ordered Sn0.5Ge0.5S0.5Te0.5(11-20) surface (space group R3m) (6.2 Å film) was studied in DFT (PBE) (remark: doubtful: it includes the strain energy of another functional's geometry), where its surface energy equals 0.3 J/m2.
Within DFT (PBEsol), Sc3InAlN5 (space group I4mm) is found to have an electron effective mass of 0.24 m_e.
Ta2CS(11-20) surface (space group R-3m) (14.6 Å film) was studied in DFT (r2SCAN), where its surface energy equals 2.1 J/m2.
MgZnNF(11-20) surface (space group P-6m2) (7.0 Å film) was studied in LAK (remark: doubtful: it includes the strain energy of another functional's geometry), where its surface energy equals 0.7 J/m2.
Within Stillinger-Weber (force field), ordered Cd0.8Hg0.2Te0.6Se0.4 (space group Imm2) is found to have a transverse speed of sound in a polycrystal of 1.855 km/s and an elastic Debye temperature of 195.5 K.
Ni3Sn2(100) surface (space group Pnma) (10.6 Å film) was studied in DFT (PBEsol), where its surface energy equals 1.6 J/m2.
Within DFT (r2SCAN), AgAl5(001) surface (space group P2/m) (6.9 Å film) is found to have a surface energy of 0.9 J/m2.
Within DFT-LDA, Si2CGe(11-20) surface (space group P3m1) (6.8 Å film) (remark: doubtful: it includes the strain energy of another functional's geometry) is found to have a surface energy of 0.6 J/m2.
Within PET-OMAD-S (machine-learned potential), Pb2SSe (space group P4/mmm) is found to have a volume of 27 Å³/atom.
In experiments on Li3Sb (Fm-3m), the band gap is 1.25 eV (β). Within hybrid DFT (HSE06), Li3Sb (space group Fm-3m) is found to have a calculated widest gap near the Fermi level of 1.294 eV and a calculated gap between filled and empty levels of 1.294 eV.
Within DFT (PBEsol), HfSi2N4 (space group R3m) is found to have a density of 6.854 g/cm³, a mean distance to the nearest neighbour of 1.867 Å, a lattice constant a of 5.746 Å, a lattice constant c of 14.78 Å and a mean distance from Si to its 3 nearest neighbours of 1.844 Å.
Within PBE+D3(BJ), the neutral fluorine interstitial in ordered In0.5Ga0.5Se (space group P-6m2) (32-atom cell) is found to have a largest shift of a host atom of 0.087 Å.
In the lab, Cd (hexagonal close-packed, P63/mmc) shows a work function of 4.07 eV (photoelectric). The (0001) surface of hcp Cd (space group P63/mmc) (7.9 Å film) was studied in DFT (r2SCAN), where its work function equals 4.1 eV.
Within DFT (PBEsol), ordered Ta0.5Nb0.5Co3 (space group P-6m2) is found to have a density of states within about 0.4 eV of the Fermi level of 1.076 states/eV per atom.
Measurements on GaNbO4 (C2) find a volume of 12.59 Å³/atom (diffraction). GaNbO4 (space group Cmmm) was studied in DFT (r2SCAN), where its volume equals 11 Å³/atom.
Within MEAM (force field), NiFe(100) surface (space group C2/m) (12.2 Å film) is found to have a surface energy of 1.9 J/m2.
In experiments on GeO2 (rutile, P42/mnm), the band gap is 4.6 eV. cristobalite-type GeO2 (space group P41212) was studied in DFT (PBEsol), where its calculated band gap equals 3.4 eV.
As measured, bulk Sb2S3 (Pnma) has a smallest direct gap of 1.72 eV (single crystal, optical absorption). Within HSEsol, an atomically thin sheet of Sb2S3 (space group R-3m) (2 layers) is found to have a calculated smallest direct gap of 0.807 eV.
Within DFT (PBE), ScAlGa2O6 (space group Cm) (remark: doubtful: it includes the strain energy of another functional's geometry) is found to have a formation energy of -2.4 eV/atom.
Experiment gives bulk CuI (sphalerite, F-43m) a band gap of 2.95 eV (298 K, direct). The (110) surface of gamma-CuI (space group F-43m) (10.6 Å film) was studied in HSE06+D3(BJ), where its calculated smallest direct gap equals 2.943 eV.
Within DFT (PBE), BiSb (space group P21/m) is found to have a volume of 35 Å³/atom.
An atomically thin sheet of Hf2ZrS3Se3 (space group Cm) (3 layers) was studied in DFT (r2SCAN), where its calculated band gap equals 0.8 eV.
A lead-for-antimony substitution in half-Heusler YPtSb (1 in 8) was studied in DFT (PBE), where its lattice constant a equals 6.632 Å, its mean distance from the doped site to its 4 nearest neighbours equals 2.910 Å and its change in volume per atom equals 0.793 %.
Within DFT (PBEsol), Hf4Nb2CN5 (space group P3m1) is found to have a formation energy of -1.5 eV/atom.